Simulation summary

DFT-r2SCAN gives Mg3ZnS4 (Cmmm) a crystallographic density Dx of 3.217 g cm⁻³, a nearest-neighbor distance averaged over all atoms of 2.570 angstrom, a unit-cell edge length a of 7.292 angstrom, a b lattice parameter of 10.34 angstrom, a unit-cell edge length c of 3.650 angstrom and an avg. NN distance at the Zn site (6 neighbors) of 2.560 angstrom. EAM (force field) predicts that ZrNiCuAl (P-3m1) has an isotropic shear modulus μ (Hill approximation) of 24.50 GPa, a Hill Young's modulus EH of 68.21 GPa, a ΔE (vs. F-43m phase) of 81.86 meV/atom, a Poisson's ratio νH in the Hill approximation of 0.392, an aggregate compressional wave velocity VP of 4.634 km/s and a transverse wave speed cT in a polycrystalline solid of 1.951 km/s. DFT-PBEsol gives LiInS2 (P-4m2) a Debye temperature ΘD from the average sound velocity of 262.2 K. DFT-r2SCAN gives BaAgBr6 (R-3m) an E_f of -1.10 eV/atom. B1WC predicts that Rb4ZnSb2 (R-3m) has a calculated electronic band gap of 1.59 eV. DFT-PBEsol gives CaCd2In (Fm-3m) (on the lattice of CaAg2In) (remark: doubtful) an average Fermi velocity of 10.47 10⁵ m/s. SCAN+rVV10 gives HfPbSe3Te (P3m1) (+2.4% biaxial strain in the (0001) plane, other dimensions held) an electronic DOS in a window of about ±0.2 eV centered on the Fermi energy of 0.184 states/eV per atom. DFT-r2SCAN predicts that wolframite-type GaTaO4 (ε_[100] = -0.5%, uniaxial) has a lowest zone-center optical phonon frequency (negative if imaginary) of 116.1 cm⁻¹, an ε∞ (isotropic average) of 4.622 and a long-wavelength refractive index n∞ averaged over polarisation directions of 2.150. DFT-HSE06 predicts that C (Fd-3m) (-1.2% biaxial strain in the (110) plane) has a calculated electronic band gap of 5.23 eV. Experimentally, unstrained C (diamond, Fd-3m) has a band gap of 5.5 eV (300 K). SG4 predicts that RbAlTe2 (I4/mcm) has a cell volume per atom of 32.9 Å³ per atom. GAM gives Ca2LaTaO6 (R-3) a lowest zone-center optical phonon frequency (negative if imaginary) of 100.5 cm⁻¹, an ε∞ (isotropic average) of 4.356, a long-wavelength refractive index n∞ averaged over polarisation directions of 2.087 and an extraordinary minus ordinary refractive index of -0.004. DFT-r2SCAN gives PdAu5 (Cmmm) (lattice fixed to that of NiAu5) a nearest-neighbor distance averaged over all atoms of 2.818 angstrom and an avg. NN distance at the Pd site (12 neighbors) of 2.842 angstrom. DFT-PBEsol predicts that TaNbSi3C5 (P3m1) (at p = 4.5 GPa) has a cell volume per atom of 11.6 Å³ per atom. DFT-PBEsol gives Sr2SeH2 (I4/mmm) a static relative permittivity of 12.6. SOGGA11 predicts that B4 MgSe ((10-10) in-plane biaxial strain of +2.4%) has a calculated smallest direct gap of 3.073 eV. Experiment gives unstrained MgSe (zinc blende, F-43m) a band gap of 4.05 eV (300 K). AM05 predicts that NbCrC2 (P4/mmm) (remark: doubtful: it includes the strain energy of another functional's geometry) has a ΔH_mix relative to NbC (Fm-3m) and CrC (Fm-3m) of 132.6 meV/atom. DFT-r2SCAN gives T′-La2CuO4 (I4/mmm) (+2% biaxial strain in the (001) plane) a phonon-limited basal-plane resistivity at room temperature of 36.79 uOhm cm, a λ of 0.281 and an electron mean free path at room temperature of 7.276 nm. DFT-r2SCAN predicts that gamma-TeO2 (ε_[100] = -3.6%, uniaxial) has a b lattice parameter of 4.894 angstrom, a crystallographic density Dx of 5.736 g cm⁻³, a nearest-neighbor distance averaged over all atoms of 1.876 angstrom, a distance from tellurium to the closest atom in its first coordination shell of 1.857 angstrom and an average transverse strain of 0.411 %. Experimentally, TeO2 (P212121) has b = 4.881 Å (single crystal, 296 K, single-crystal X-ray diffraction, on the paper's own axes). Experimentally, unstrained TeO2 (P41212) has a density of 5.9 g/cm³. HISS+SOC gives VIr (P4/mmm) (lattice fixed to that of VNi) a lowest zone-center optical phonon frequency (negative if imaginary) of 255.4 cm⁻¹. vdW-DF2 predicts that Li2O (Pnma) ((001) in-plane biaxial strain of -2.4%) has a strain energy per atom of 5.424 meV/atom and a ⟨σ∥⟩ (tension positive) of -4.430 GPa. PET-OMAD-S (machine-learned potential) predicts that SrCaAgAs (F-43m) has a bulk elastic modulus of 43 GPa. WC gives BaLaCd2Sn2 (P-3m1) an electronic DOS in a window of about ±0.2 eV centered on the Fermi energy of 0.503 states/eV per atom. DFT-HSE06 gives In3AlSb3As (Pmm2) an aggregate compressional wave velocity VP of 4.025 km/s, a transverse wave speed cT in a polycrystalline solid of 2.249 km/s and a Debye temperature ΘD from the average sound velocity of 235.4 K. rev-vdW-DF2 predicts that K2AgSb (Cmcm) has a cell volume per atom of 33.6 Å³ per atom. Experiment gives K2AgSb (C2221) a volume of 33.97 Å³/atom (diffraction). DFT-HSE06 predicts that BaYAuTe3 (Cmcm) (lattice fixed to that of BaLaAuTe3) has a nearest-neighbor distance averaged over all atoms of 2.980 angstrom and an avg. NN distance at the Y site (6 neighbors) of 3.152 angstrom. DD-PBE0 gives InAlO3 (R3m) (ε_[11-20] = +1.5%, uniaxial) a calculated electronic band gap of 4.53 eV. DFT-PBEsol predicts that Y2C3N6 (C2/m) has a bulk elastic modulus of 109 GPa. r2SCAN+D3(BJ) gives Ba2SrZn3O6 (C2) an E_f of -2.30 eV/atom. LC-ωPBE gives Li2MgZnAs2 (P-4m2) a cell volume per atom of 17.7 Å³ per atom. DFT-PBEsol gives Ba2ZnP2 (Ibam) an E_f of -0.94 eV/atom. DFT-r2SCAN predicts that Sr2CaF6 (Immm) has an E_f of -4.23 eV/atom. r2SCAN+SOC predicts that ZrAgGa (Amm2) has an E_f of -0.37 eV/atom.